Calculated properties

Q: What does PBEsol give for Ag$_{5}$CdSn$_{2}$ intermetallic (Pmm2, no. 25)?
A: The N(E) within ~0.2 eV of E$_{F}$ is 0.250 states/eV per atom.

Task: estimate the PBE result for CaMgMn (Pnma).
Answer: highest spin moment of any atom 3.820 μB

Q: What does PBEsol give for NiAs-type MoN (uniaxially strained by +4.5% along [11$\bar{2}$0])?
A: The volume is 10.0 Å3/atom.
In experiments on unstrained MoN (P63mc), the volume is 10.01 Å³/atom (diffraction).

Q: What does PBE+D3(BJ) give for Ge$_{3}$N$_{8}$Si$_{2}$Sn (Pm, no. 6) (remark: doubtful: it includes the strain energy of another functional's geometry)?
A: The E$_{f}$ is -0.30 eV atom⁻¹.

Task: estimate the PBE0@PBE result for Li2BeSiO4 (C2221) (-1.5% biaxial strain in the (001) plane).
Answer: calculated band gap 8.48 eV

Q: What does PBE give for YGaAl$_{2}$O$_{6}$ (yttrium gallium aluminum oxide) (R32, no. 155) (remark: doubtful)?
A: The hole conductivity effective mass (directional harmonic mean) is 0.802 m_0.

Q: What does PET-OMAD-S (machine-learned potential) give for MgZnSSe (P3m1) (remark: without LO-TO splitting)?
A: The highest-frequency Γ mode without LO–TO splitting is 375 cm⁻¹.

Task: estimate the LDA result for rutile SnO2 (P42/mnm).
Answer: elastic stiffness constant C$_{33}$ 403.6 GPa, elastic stiffness constant C$_{44}$ 84.12 GPa, ν$_{H}$ 0.332, longitudinal wave velocity of the polycrystalline aggregate 6.500 km/s, isotropic aggregate V$_{S}$ 3.262 km/s and Debye temperature from elastic constants 473.4 K
In experiments on it, the C33 is 449.6 GPa (cassiterite (rutile structure), 298 K), the C44 is 103.1 GPa (single crystal, 300 K), the Poisson's ratio is 0.291 (polycrystal, 293 K), the longitudinal speed of sound is 6.91 km/s (rutile, polycrystal), the transverse speed of sound is 3.809 km/s (single crystal, Voigt-Reuss-Hill average of ultrasonic elastic constants) and the Debye temperature is 570 K.

Task: estimate the HSE06@PBE result for α-AsGaO$_{4}$ (P3$_{1}$21, no. 152) (under biaxial strain of +2% in the (0001) plane, other dimensions fixed).
Answer: calculated band gap 4.82 eV

Q: What does PBEsol give for Au$_{9}$InSn$_{2}$ intermetallic (P2, no. 3) (+3.6% (001) biaxial strain) (remark: doubtful)?
A: The E$_{strain}$ is 12.29 meV/atom.

Task: estimate the LDA result for La2TiMnO6 (Fm-3m).
Answer: total magnetic moment per atom 0.10 μB/atom

Q: What does PBEsol give for In2PI (P-6m2) (remark: doubtful)?
A: The m$_{e}$* is 1.59 m_0.